First-principles data

Within DFT (PBEsol), a C(N) center (site 4 of 5) in ordered Sc0.4In0.4Ga0.2N [Cm] (1 out of 15) (remark: doubtful: the moment doesn't fit the electron count, so bands are partly filled on this k-mesh) is found to have a net spin moment of the cell of 0.704 μB and a largest spin moment on one atom of 0.169 μB. Y3BiSe4 [Pm-3m] was studied in DFT-LDA, where its density of states within about 0.4 eV of the Fermi level equals 0.515 states/eV per atom. The (100) surface of TiAl4 [C2/m] (7.2 Å thin film) was studied in DFT (PBE), where its surface energy equals 1.37 J/m². Bi2Te2S [R3m] was studied in HSE06@PBE, where its computed smallest direct gap equals 0.963 eV. Experiment gives Bi2Te2S (R-3m) a band gap of 0.22 eV (polycrystal, from the Seebeck coefficient against temperature). ordered Si1.5Ge1.5N4 [Cc] was studied in PBEsol+D3 (remark: doubtful: it includes the strain energy of another functional's geometry), where its formation energy equals -0.87 eV per atom. A sheet of Bi4AsTe4Cl [C2/m] (1 layer) was studied in PBE+D3(BJ), where its formation energy equals -0.16 eV per atom. Ta2NbN3 [P-62c] was studied in PET-OMat-S (machine-learned potential), where its lowest optical phonon at the zone centre (negative if imaginary) equals 155.8 cm⁻¹. CsKAgBiI4Br2 [I-4m2] was studied in r²SCAN+D3(BJ) (remark: doubtful: it includes the strain energy of another functional's geometry), where its formation energy equals -1.24 eV per atom. The (001) surface of arsenopyrite iron arsenide sulfide (5.3 Å thin film) was studied in LAK (remark: doubtful), where its electron affinity equals 5.00 eV. The (0001) surface of Li3Ga2 [R-3m] (18.4 Å thin film) was studied in r2SCAN meta-GGA (remark: doubtful: it includes the strain energy of another functional's geometry), where its surface energy equals 1.98 J/m². Within r2SCAN meta-GGA, a Hf(Ti) center in L21 TiNi2In (x_Hf = 25%) is found to have a density of states within about 0.4 eV of the Fermi level of 0.716 states/eV per atom. Within DFT (PBEsol), TiAl3O6 [R3] is found to have a volume of 9.1 Å³ per atom. Within DFT (PBE), a H(i)⁰ center in GeSi11 [C2] (calculated in a cell of 36 atoms) is found to have a largest shift of a host atom of 0.487 Å. ordered NaBr0.5Cl0.5 [P4/mmm] was studied in MACE-MPA-0 (machine-learned potential), where its volume equals 25.6 Å³ per atom. Within DFT (PBEsol), TiVO4 [Pc] is found to have a lattice constant a of 5.413 Å, a lattice constant b of 4.557 Å, a lattice constant c of 5.395 Å, a density of 4.488 g/cm³, a mean distance to the nearest neighbour of 1.847 Å and a β of the conventional cell of 115.1 °. A Hg(In) center in ordered In0.25Al0.75As0.25Sb0.75 [R3m] (1 out of 4) was studied in r2SCAN meta-GGA, where its substitution energy equals 0.82 eV. A B(Si) center (next to 4 C) in Si4C3Ge [Pm] (1 out of 16) was studied in DFT (PBE) (remark: doubtful: it includes the strain energy of another functional's geometry), where its substitution energy equals 1.11 eV. Within PBE+D3(BJ), a freestanding sheet of cupric selenide [P4/nmm] (N = 2 layers) is found to have a work function of 5.48 eV. HfTaNbC3 [P3m1] was studied in MACE-MPA-0 (machine-learned potential), where its elastic constant C44 equals 229.1 GPa. The (10-10) surface of wurtzite zinc monoxide (8.5 Å thin film) was studied in DFT-LDA, where its surface energy equals 1.16 J/m². The (001) surface of rock salt gallium mononitride (12.8 Å thin film) was studied in revPBE+D3(BJ), where its electron affinity equals 4.39 eV. In the lab, GaN (P63mc) shows an electron affinity of 4.06 eV (approximate). Within rVV10, a sheet of beta-PbO [Pbcm] (2 layers) is found to have an ionization potential of 4.87 eV. CaMgF4 [P4/mmm] was studied in HSE06@PBE, where its computed band gap equals 8.33 eV. The (100) surface of LaCuAl3 [I4mm] (8.5 Å film) was studied in r2SCAN meta-GGA, where its density of states within about 0.2 eV of the Fermi level equals 0.564 states/eV per atom.